## TaNbFe4Pt2 [#123], FM state
r²SCAN results
cell length a: 3.842 Å
c: 14.94 Å
theoretical density: 13.36 g/cm^3
mean nearest-neighbor separation: 2.677 Å

## W6PtRh [#123], -1% axial strain in the [001] direction
r²SCAN results
cell length a: 3.979 Å
c: 7.843 Å
theoretical density: 18.74 g/cm^3
mean nearest-neighbor separation: 2.788 Å
shortest W–neighbor distance in the first coordination shell: 2.783 Å
first-shell W bond distance (max.): 2.814 Å

## GeS2 [#122]
HSE results
cell length a: 5.732 Å
c: 9.013 Å
theoretical density: 3.068 g/cm^3
mean nearest-neighbor separation: 2.226 Å
shortest Ge–neighbor distance in the first coordination shell: 2.226 Å
first-shell Ge bond distance (max.): 2.226 Å
experiment: a = 5.48, c = 9.14 Å (II); GeS2 (orthorhombic, Fdd2): density 3.01 g/cm³ (298 K)

## TiSnPt2S8 [#12], +0.8% axial strain in the [001] direction
r²SCAN results
cell length a: 11.85 Å
lattice parameter b: 7.136 Å
c: 7.228 Å
theoretical density: 5.318 g/cm^3
mean nearest-neighbor separation: 2.417 Å
shortest Pt–neighbor distance in the first coordination shell: 2.390 Å

## HfCo2NiSi5 [#156], -1.6% axial strain in the [0001] direction
r²SCAN results
cell length a: 3.866 Å
c: 9.541 Å
theoretical density: 6.662 g/cm^3
mean nearest-neighbor separation: 2.307 Å
shortest Si–neighbor distance in the first coordination shell: 2.226 Å
first-shell Si bond distance (max.): 2.837 Å

## Co2Cu2In2BiSb [P1]
r²SCAN results
cell length a: 3.953 Å
lattice parameter b: 5.245 Å
c: 6.631 Å
theoretical density: 9.727 g/cm^3
mean nearest-neighbor separation: 2.591 Å

## LaCe2Fe3Ge9 [#42], (001) biaxial strain, ε = +1.5%
r²SCAN results
cell length a: 6.154 Å
lattice parameter b: 18.47 Å
c: 9.791 Å
theoretical density: 7.404 g/cm^3
mean nearest-neighbor separation: 2.457 Å
shortest Ge–neighbor distance in the first coordination shell: 2.246 Å

## V5Ru3 [#123]
r²SCAN results
cell length a: 2.964 Å
c: 12.05 Å
theoretical density: 8.752 g/cm^3
mean nearest-neighbor separation: 2.571 Å
shortest Ru–neighbor distance in the first coordination shell: 2.589 Å
first-shell Ru bond distance (max.): 2.593 Å

## Ba2Sc2P2O [#139]
r²SCAN results
cell length a: 4.241 Å
c: 21.65 Å
theoretical density: 3.774 g/cm^3
mean nearest-neighbor separation: 2.624 Å

## Te2BiAsCl2 [#8]
r2SCAN+D3(BJ) results
cell length a: 26.27 Å
lattice parameter b: 4.059 Å
c: 7.063 Å
theoretical density: 5.579 g/cm^3
mean nearest-neighbor separation: 2.734 Å
lattice parameter β (conventional cell): 105.4 deg

## BaSrNi2Sn2 [Cm], -0.75% biaxial strain in the (001) plane
r²SCAN results
cell length a: 12.38 Å
lattice parameter b: 4.385 Å
c: 5.888 Å
theoretical density: 6.105 g/cm^3
mean nearest-neighbor separation: 2.662 Å
shortest Ba–neighbor distance in the first coordination shell: 2.973 Å

## InBi2Te4 [#166], R-3m ordering, 40% unlike pairs
r2SCAN+D3(BJ) results
cell length a: 4.376 Å
c: 41.88 Å
theoretical density: 7.484 g/cm^3
mean nearest-neighbor separation: 3.076 Å

## AgPtCuAl5 [#99], -0.75% axial strain in the [001] direction
r²SCAN results
cell length a: 2.835 Å
c: 14.88 Å
theoretical density: 6.962 g/cm^3
mean nearest-neighbor separation: 2.670 Å
shortest Pt–neighbor distance in the first coordination shell: 2.642 Å
first-shell Pt bond distance (max.): 2.835 Å

## chalcostibite CuSbS2, -3.6% axial strain in the [010] direction
HSE results
cell length a: 6.085 Å
lattice parameter b: 3.665 Å
c: 14.79 Å
theoretical density: 5.024 g/cm^3
mean nearest-neighbor separation: 2.342 Å
shortest Sb–neighbor distance in the first coordination shell: 2.427 Å
experiment: CuSbS2 (orthorhombic chalcostibite, Pnma): a = 6.021, b = 3.802, c = 14.501 Å (powder XRD, on the paper's own axes); unstrained CuSbS2 (chalcostibite, Pnma): density 4.95 g/cm³

## Pd7AuAl8 [Cm]
r²SCAN results
cell length a: 12.02 Å
lattice parameter b: 6.254 Å
c: 8.919 Å
theoretical density: 7.746 g/cm^3
mean nearest-neighbor separation: 2.533 Å
lattice parameter β (conventional cell): 132.2 deg

## CaAgTeI [#166]
HSE06+D3 results
cell length a: 4.555 Å
c: 43.90 Å
theoretical density: 5.084 g/cm^3
mean nearest-neighbor separation: 2.996 Å

## FeAuSb4 [#10], (001) biaxial strain, ε = +3%
r²SCAN results
cell length a: 5.540 Å
lattice parameter b: 4.033 Å
c: 6.441 Å
theoretical density: 8.538 g/cm^3
mean nearest-neighbor separation: 2.565 Å
shortest Fe–neighbor distance in the first coordination shell: 2.452 Å

## CdPb4Se5 [#139]
HSE results
cell length a: 4.333 Å
c: 30.24 Å
theoretical density: 7.815 g/cm^3
mean nearest-neighbor separation: 2.878 Å
shortest Se–neighbor distance in the first coordination shell: 2.752 Å
first-shell Se bond distance (max.): 3.300 Å

## PbFe4As10O22 [P-1], +1% biaxial strain in the (001) plane
r2SCAN+rVV10 results
remark: not the ground state
cell length a: 9.901 Å
lattice parameter b: 10.45 Å
c: 11.80 Å
theoretical density: 4.639 g/cm^3
mean nearest-neighbor separation: 1.819 Å
shortest Pb–neighbor distance in the first coordination shell: 2.514 Å
experiment: PbFe4As10O22 (P-1): a = 10.41, b = 11.95, c = 9.86 Å (X-ray diffraction, on the paper's own axes); unstrained PbFe4As10O22 (ludlockite, P-1): density 4.4 g/cm³ (measured specific gravity)

## RuPt6Ag3 [#156]
r²SCAN results
cell length a: 2.763 Å
c: 23.58 Å
theoretical density: 16.99 g/cm^3
mean nearest-neighbor separation: 2.743 Å

## PtZn2Ge [P63/mmc], +3% biaxial strain in the (0001) plane
r²SCAN results
cell length a: 4.424 Å
c: 7.872 Å
theoretical density: 9.918 g/cm^3
mean nearest-neighbor separation: 2.572 Å
shortest Zn–neighbor distance in the first coordination shell: 2.590 Å
first-shell Zn bond distance (max.): 2.887 Å

## Mg2Zn3S5 [#44]
HSE results
cell length a: 3.894 Å
lattice parameter b: 19.55 Å
c: 5.511 Å
theoretical density: 3.206 g/cm^3
mean nearest-neighbor separation: 2.367 Å

## Ca5Bi2O2 [#123], (001) biaxial strain, ε = +1.2%
HSE results
cell length a: 4.847 Å
c: 9.468 Å
theoretical density: 4.855 g/cm^3
mean nearest-neighbor separation: 2.579 Å
shortest Ca–neighbor distance in the first coordination shell: 2.255 Å
first-shell Ca bond distance (max.): 2.451 Å

## Al5Zn [#51]
r²SCAN results
cell length a: 8.823 Å
lattice parameter b: 2.798 Å
c: 7.697 Å
theoretical density: 3.501 g/cm^3
mean nearest-neighbor separation: 2.704 Å